Computed values

VCrB2 (space group Amm2), under biaxial strain of +2.25% in the (001) plane
functional: rev-vdW-DF2
average DOS within approximately ±0.2 eV of the Fermi level: 0.595 states/eV per atom
average electron speed at the Fermi level: 3.341 10⁵ m/s

1T-PdSe2, 1T-type starting structure, octahedral coordination
functional: r²SCAN+D3(BJ)
volume per atom: 19.7 Å^3/atom
measured: PdSe2 (Pbca): volume = 21.20 Å³/atom (diffraction)

Ir3Co4Rh (space group P4mm), at a pressure of 4.5 GPa
functional: DFT-r2SCAN
lattice constant a: 2.697 angstrom
c-axis length: 13.68 angstrom
density: 15.27 g/cc
mean distance to the closest neighbouring atom: 2.525 angstrom
shortest Ir–X distance (X in the first shell): 2.579 angstrom
longest Ir bond length in the first coordination shell: 2.697 angstrom

Hf3Br2Cl4 (space group P3m1), ε_biax = -2.25% in the (0001) plane, all other strains zero
functional: DFT (LDA)
calculated band gap: 0.36 eV

Nb5MnRh4 (space group P4/mmm)
functional: PET-OMat-S (machine-learned potential)
remark: doubtful: the cell is unstable against strain in DFT
VRH shear modulus G: 50.83 GPa
Hill Young's modulus EH: 141.1 GPa
elastic constant C11: 318.9 GPa
elastic constant C12: 130.4 GPa
elastic constant C13: 167.0 GPa
elastic constant C33: 320.1 GPa

C2H4N4 (space group P21/c)
functional: HSE06+D3(BJ)
calculated minimum direct band gap: 6.171 eV
hole effective mass (harmonic mean over directions): 5.636 m_e

ZrTeS4 (space group P2/m)
functional: PET-OMAD-S+D3(BJ) (machine-learned potential)
VRH shear modulus G: 28.49 GPa
Hill Young's modulus EH: 69.89 GPa
Poisson's ratio (Hill): 0.227

CuNi (space group Pmma)
functional: DFT-r2SCAN
Debye temperature derived from elastic moduli: 409.9 K

Hg3Zn3S4Se2 (space group P3m1)
functional: DFT-HSE06
calculated minimum direct band gap: 0.731 eV

Na2LiBi3ZrS8 (space group C2/m)
functional: DFT-r2SCAN
calculated band gap: 2.18 eV

ZrSHCl (space group R3m)
functional: rev-vdW-DF2
VRH shear modulus G: 30.11 GPa
Hill Young's modulus EH: 75.17 GPa
elastic constant C11: 183.5 GPa
elastic constant C12: 51.55 GPa
elastic constant C13: 9.87 GPa

half-Heusler TiNiGe (space group F-43m)
functional: DFT-HSE06
volume per atom: 14.7 Å^3/atom

LaFeO3 (space group Imma)
functional: DFT-HSE06
calculated band gap: 3.67 eV

Tl2SbBi (space group F-43m)
functional: DFT-HSE06
remark: doubtful: it includes the strain energy of another functional's geometry
formation enthalpy: 0.12 eV/atom

TiVN2 (space group R-3m)
functional: DFT-PBEsol
average DOS within approximately ±0.2 eV of the Fermi level: 0.528 states/eV per atom
average electron speed at the Fermi level: 4.834 10⁵ m/s

Al5N3P2 (space group I4/mmm)
functional: SOGGA
calculated band gap: 0.00 eV